Calculated properties

At the PBE level, Sm<sub>3</sub>V<sub>2</sub>Se<sub>6</sub>S<sub>2</sub> (space group R-3c) shows an average volume per atom of 24.6 Å³ per atom.
Experiment gives SiO2 (Cm) a volume of 18.43 Å³/atom (298 K, diffraction). At the non-SCC DFTB (tight binding) level, silicon(IV) oxide (SiO<sub>2</sub>) (space group Cm) shows an average volume per atom of 17.5 Å³ per atom.
According to SevenNet-l3i5 (machine-learned potential), shandite (Ni<sub>3</sub>Pb<sub>2</sub>S<sub>2</sub>) ((0001) plane strained biaxially by +1.5%) has an energy relative to the unstrained structure of 1.884 meV per atom and a mean biaxial stress (tension positive) of 1.081 GPa.
According to r2SCAN, Sn<sub>2</sub>Si<sub>4</sub>C<sub>5</sub>Ge (space group Cm) (+4.5% shear, axes [010] and [100]) has a calculated E<sub>g</sub> of 0.26 eV.
At the HSE06@PBE level, GeSi5C5Sn (space group P3) shows a calculated E<sub>g</sub>^dir of 2.620 eV.
According to PBEsol, a nanosheet of TiSn<sub>2</sub>S<sub>3</sub>Se<sub>3</sub> (uniaxial ε = +0.5% along the shortest lattice translation) has a calculated E<sub>g</sub> of 0.00 eV.
At the PET-OMat-S (machine-learned potential) level, SiSe2 (space group Pa-3) (remark: doubtful: it includes the strain energy of another functional's geometry) shows an energy relative to the Ibam phase of 450.4 meV per atom.
According to PBEsol, stannite CuZn<sub>2</sub>GaS<sub>4</sub> (uniaxial [001] strain of +1%) has a calculated E<sub>g</sub>^dir of 1.285 eV.
According to PBE, BaSrMn<sub>2</sub>O<sub>6</sub> (barium strontium manganese oxide) (space group P-6m2) (ferromagnetically ordered) has a formation enthalpy of -2.25 eV per atom.
At the LDA level, intermetallic CoCu<sub>2</sub> (space group Fm-3m) shows an average volume per atom of 12.6 Å³ per atom.
At the HSE06 level, BaSr2Hf3O9 (space group P-3m1) shows a calculated E<sub>g</sub>^dir of 5.466 eV.
At the LDA level, TiMoCSn (space group Pmm2) (pressure: 6 GPa) shows a calculated E<sub>g</sub> of 0.00 eV.
At the LDA level, LiAsBr<sub>4</sub> (space group C2/m) shows a formation enthalpy of -1.10 eV per atom.
According to PBE+D3(BJ), Si2N2O (space group Cmc21) (-0.5% uniaxial strain along [001]) has a calculated E<sub>g</sub> of 5.08 eV.
At the PBEsol level, HfSiC<sub>2</sub> (space group P3m1) (uniaxial [0001] strain of -2%) shows a directionally averaged hole effective mass (harmonic mean) of 2.102 m0, an energy relative to the unstrained structure of 2.378 meV per atom and a uniaxial stress σ (positive in tension) of -2.752 GPa.
As measured, unstrained ZnS (F-43m) has a volume of 19.78 Å³/atom (diffraction). According to PET-MAD-S 1.6 (machine-learned potential), cubic zinc monosulfide (uniaxial [110] strain of +1%) has an average volume per atom of 19.7 Å³ per atom.
According to PET-OMAD-S (machine-learned potential), RbSb2 (space group Fd-3m) (on the lattice of KSb2) has a B<sub>0</sub> of 40 GPa.
According to PBEsol, intermetallic CoNi<sub>2</sub>Pd (space group Cmmm) (lattice parameters set to CoNi<sub>2</sub>Cu values) has a net spin moment of 0.84 μB per atom.
At the PBE level, TaNbCN (space group Cm) (uniaxial strain ∥ [100]: +2.4%, transverse dimensions constant) shows an electronic DOS in a window of about ±0.2 eV centered on the Fermi energy of 0.548 states/eV per atom, a mean Fermi velocity ⟨v<sub>F</sub>⟩ of 3.228 10⁵ m/s, an energy relative to the unstrained structure of 10.55 meV per atom and a uniaxial stress σ (positive in tension) of 12.36 GPa.
At the r2SCAN level, In<sub>3</sub>Al<sub>2</sub>As<sub>3</sub>Sb<sub>2</sub> (space group R3m) shows an average volume per atom of 28.8 Å³ per atom.
According to LDA, AsMnSe3 (space group C2/m) (remark: doubtful: it includes the strain energy of another functional's geometry) has a formation enthalpy of -0.15 eV per atom.
At the PBE level, TiWSe<sub>2</sub> (titanium tungsten selenide) (space group P-3m1) shows an average volume per atom of 16.9 Å³ per atom.
At the PBEsol level, intermetallic YFe<sub>2</sub> (space group P6<sub>3</sub>/mmc) (ferromagnetically ordered) shows a unit cell dimension a of 5.060 Å, a lattice constant c of 8.217 Å, a crystal density of 7.313 g/cm^3 and an average nearest-neighbor distance of 2.655 Å.
Measurements on ZnO (F-43m) find a band gap of 3.27 eV (zinc blende). According to PBE+D3(BJ), B3 zinc monoxide has a calculated E<sub>g</sub>^dir of 0.858 eV.
At the PBE level, SnHfO<sub>4</sub> (tin hafnium oxide) (space group Pmn2<sub>1</sub>) shows a calculated E<sub>g</sub>^dir of 2.403 eV.
At the WC level, Zr2HfO6 (space group I4/mmm) (on the lattice of Zr2TiO6) shows a calculated E<sub>g</sub>^dir of 3.697 eV.
Measurements on unstrained ZrSiO4 (I41/amd) find a volume of 10.90 Å³/atom (diffraction). According to rigid-ion Morse (force field), zircon-type ZrSiO<sub>4</sub> ((100) plane strained biaxially by +0.5%) has an average volume per atom of 11.0 Å³ per atom.
According to MACE-MPA-0 (machine-learned potential), Pb<sub>2</sub>SSe (space group P4/mmm) (uniaxial strain ∥ [001]: +3%, transverse dimensions constant) (remark: without LO-TO splitting) has a highest phonon wavenumber at q = 0 (without LO–TO splitting) of 78 cm-1.
At the optB88-vdW level, Mn<sub>6</sub>AuGaC<sub>2</sub> (manganese gold gallium carbide) (space group P4/mmm) shows a total density of states (TDOS) at E<sub>F</sub> of 0.720 states/eV per atom, a spin polarization near the Fermi level of -42.77 % and a largest local spin magnetic moment μ<sub>spin</sub> of 2.938 Bohr magnetons.
At the AM05 level, Zn<sub>2</sub>SSe (space group P3m1) (uniaxial [11-20] strain of +4.5%) shows an average volume per atom of 21.3 Å³ per atom.
According to LDA, ZnSnGe<sub>2</sub>O<sub>4</sub> (space group Cm) (remark: doubtful: it includes the strain energy of another functional's geometry) has a formation enthalpy of -1.32 eV per atom.
According to PBEsol, intermetallic NiRuAl<sub>2</sub> (space group P4/mmm) has a crystal density of 7.078 g/cm^3, an average nearest-neighbor distance of 2.535 Å, a unit cell dimension a of 2.972 Å, a lattice constant c of 5.677 Å and a Ru-site bond length averaged over the 14 nearest neighbours of 2.705 Å.